Simulation summary

Mg2STe (P3m1)
functional: PET-OMAD-S (machine-learned potential)
bulk modulus: 42 GPa

Be2SbI (P3m1)
functional: DFT-LDA
remark: doubtful
bulk modulus: 35 GPa

MoWSe4 (P-6m2)
functional: rev-vdW-DF2
bulk modulus: 50 GPa

sperrylite (PtAs2)
functional: PET-OMAD-S (machine-learned potential)
bulk modulus: 143 GPa
experiment: bulk modulus = 220 GPa (high-pressure equation of state)

Be3Cd3SSe5 (P3m1)
functional: GGA-PBEsol
bulk modulus: 62 GPa

La3Cs3Si2Br4 (Cc)
functional: PET-OMat-S+D3(BJ) (machine-learned potential)
bulk modulus: 19 GPa

WZ AlAs, in the GaAs lattice
functional: GGA-PBE
bulk modulus: 63 GPa
experiment: unstrained AlAs (zincblende, F-43m): bulk modulus = 77.9 GPa

rock-salt TiN (Fm-3m)
functional: DFT-LDA
bulk modulus: 319 GPa
experiment: bulk modulus = 288 GPa (rock salt (B1))

Al2InAsSb2 (P3m1)
functional: PET-OMAD-S (machine-learned potential)
bulk modulus: 50 GPa

SnP (Fm-3m), in the SnAs lattice
functional: PET-OMat-S (machine-learned potential)
bulk modulus: 40 GPa

Al2PtTi (Fm-3m)
functional: PET-OMat-S (machine-learned potential)
bulk modulus: 137 GPa

Sn2GeSiO8 (P1)
functional: rigid-ion Morse (force field)
bulk modulus: 211 GPa